Calculated properties

Compound & Space group & Case & Functional & Remark & Result & expt. \\
\hline
Y$_{3}$PtZn$_{2}$ & P4/mmm, No. 123 & - & HSE06 & - & frequency of the lowest Γ-point optical mode (negative values denote imaginary frequencies) 68.95 1/cm & - \\
Cu2CdGeS2Te2 & Fmm2 & - & r²SCAN & - & frequency of the lowest Γ-point optical mode (negative values denote imaginary frequencies) 46.01 1/cm & - \\
Co$_{7}$Ag & Fm-3m, No. 225 & - & MACE-MPA-0 (machine-learned potential) & - & frequency of the lowest Γ-point optical mode (negative values denote imaginary frequencies) 73.03 1/cm & - \\
LiSr$_{2}$AgO$_{4}$ & P4/mmm, No. 123 & uniaxially strained by +1.5% along [001] & HSE06 & - & frequency of the lowest Γ-point optical mode (negative values denote imaginary frequencies) 89.01 1/cm & - \\
CaRhMnSi$_{2}$ & I-4m2, No. 119 & - & HSE06 & doubtful & frequency of the lowest Γ-point optical mode (negative values denote imaginary frequencies) 167.6 1/cm & - \\
NaSbTe$_{2}$ & R-3m, No. 166 & - & PBEsol & - & frequency of the lowest Γ-point optical mode (negative values denote imaginary frequencies) 81.00 1/cm; direction-averaged lattice contribution to the thermal conductivity at 300 K 1.437 W/m·K; lattice contribution to the thermal conductivity normal to the c axis at 300 K 1.657 W/m·K; c-axis lattice thermal conductivity at 300 K 0.996 W/m·K; κ$_{l}$,avg (300 K, no isotope scattering) 1.448 W/m·K & NaSbTe2 (alloy, Fm-3m): thermal conductivity 0.75 W/(m K) (300 K) \\
GaVO$_{4}$ & I-4, No. 82 & - & GAM & - & frequency of the lowest Γ-point optical mode (negative values denote imaginary frequencies) 78.01 1/cm & - \\
Ba$_{2}$Bi$_{2}$O$_{2}$S$_{3}$ & C2/m, No. 12 & (100) plane strained biaxially by -2.25%, remaining dimensions unchanged & r²SCAN & - & frequency of the lowest Γ-point optical mode (negative values denote imaginary frequencies) 49.15 1/cm; average electronic part of the relative permittivity 6.988; n$_{∞}$ (orientational average) 2.644 & - \\
BaWSe4 & I41/amd & -2% biaxial strain in the (001) plane & r²SCAN & - & frequency of the lowest Γ-point optical mode (negative values denote imaginary frequencies) -31.95 1/cm & - \\
RbHgScF$_{6}$ & P312, No. 149 & - & HSE06 & - & frequency of the lowest Γ-point optical mode (negative values denote imaginary frequencies) 52.84 1/cm & - \\
Hg4SSeTe2 & I-42m & uniaxially strained by -1.2% along [110] & r²SCAN & - & frequency of the lowest Γ-point optical mode (negative values denote imaginary frequencies) 11.14 1/cm & - \\
Ca$_{4}$PbTe$_{5}$ & I4/mmm, No. 139 & +3.6% shear, axes [100] and [001] & PET-OMAD-S (machine-learned potential) & - & frequency of the lowest Γ-point optical mode (negative values denote imaginary frequencies) 24.72 1/cm & - \\
TaCo$_{2}$In & Fm-3m, No. 225 & - & HSE06 & - & frequency of the lowest Γ-point optical mode (negative values denote imaginary frequencies) 148.1 1/cm & - \\
AuPdSb & F-43m & - & PET-OMat-S (machine-learned potential) & - & frequency of the lowest Γ-point optical mode (negative values denote imaginary frequencies) 82.59 1/cm & - \\
BaTiPb$_{2}$O$_{6}$ & P4mm, No. 99 & - & HSE06 & - & frequency of the lowest Γ-point optical mode (negative values denote imaginary frequencies) -66.02 1/cm & - \\
CaSnO3 & R-3 & - & HSE06 & - & frequency of the lowest Γ-point optical mode (negative values denote imaginary frequencies) 158.3 1/cm & - \\